| formula | space group | system | method | remark | result | expt. |
|---|---|---|---|---|---|---|
| rock-salt KBr | Fm-3m | - | vdW-DF-cx | - | bulk modulus 14 GPa | bulk modulus = 14.8 GPa |
| rock-salt europium monosulfide | - | - | optB88-vdW | - | formation energy -2.35 eV/atom | formation enthalpy = -451.9 kJ/mol (cubic, 298 K) |
| Ba₄Ga₄SnSe₁₂ | #114 | - | PBE0 | - | theoretical least direct gap 3.09 eV | band gap = 2.16 eV (tetragonal) |
| rock-salt chromium mononitride | - | - | r2SCAN+D3 | in its own antiferromagnetic order | net magnetic moment 0.00 μB/atom | - |
| demicheleite-(Cl) (BiSCl) | Pnma | - | r2SCAN, corrected for spin-orbit coupling | - | formation energy -0.67 eV/atom | formation enthalpy = -208 kJ/mol (give or take 0.023, at 298 K, from decomposition pressures) |
| YCd₄O(BO₃)₃ | #8 | with r2SCAN cell and atomic positions | HSE06 | - | theoretical least direct gap 3.90 eV | - |
| Li2In2SiSe6 | Cc | on the r2SCAN+rVV10 structure | G0W0@HSE06 | - | theoretical least direct gap 3.19 eV | band gap = 2.54 eV (powder) |
| Ba₃ThSe₇ | #44 | after r2SCAN+rVV10 structural relaxation | G0W0@r2SCAN | - | theoretical least direct gap 2.31 eV | - |
| InVO4 | Cmcm | - | optB88-vdW | - | elastic constant C33 140 GPa; elastic constant C44 44.1 GPa; elastic constant C66 33.7 GPa | - |
| SrB4O7 | Pmn21 | - | vdW-DF2 | - | volume 8.9 Å³/atom | volume = 8.37 Å³/atom (diffraction) |
| calcite-type vanadium(III) borate | - | - | PBE0 | - | spin moment of V 1.60 μB | - |
| BaIn2O4 | P21/c | - | SCAN | - | formation energy -2.15 eV/atom | - |
| LMP | #62 | - | HSEsol | - | spin moment of Mn 4.21 μB | ordered moment = 5.2 μB (olivine, for Mn, neutron diffraction) |
| tetragonal gadolinium dicarbide | - | - | vdW-DF3-opt2 | - | lattice constant a 3.701 Å; lattice constant c 6.249 Å | a = 3.718, c = 6.275 Å (diffraction) |
| Sr2CuO2Cl2 | I4/mmm | - | revPBE | it relaxed far from the starting structure | lattice constant a 3.983 Å; lattice constant c 20.729 Å | a = 3.972, c = 15.613 Å (K2NiF4-type body-centred tetragonal, 300 K, neutron diffraction) |
| ThOTe | P4/nmm | - | HSE06, corrected for spin-orbit coupling | it relaxed far from the starting structure | theoretical band gap 1.05 eV | optical gap = 1.45 eV (at an unstated temperature, by optical absorption, on a single crystal) |